CeTiGe (I4/mmm) / r2SCAN / maximum local magnetic moment 1.16 Bohr magnetons / spontaneous magnetization 0.51 T / magnitude of the spin polarisation P at the Fermi energy 66 % / E(lowest non-FM order) − E(FM) 43 meV per magnetic atom
AgCoF₅ (C2/c) / r²SCAN+rVV10 / volume 13.2 Å^3/atom; vs measured: volume = 13.41 Å³/atom (293 K, diffraction)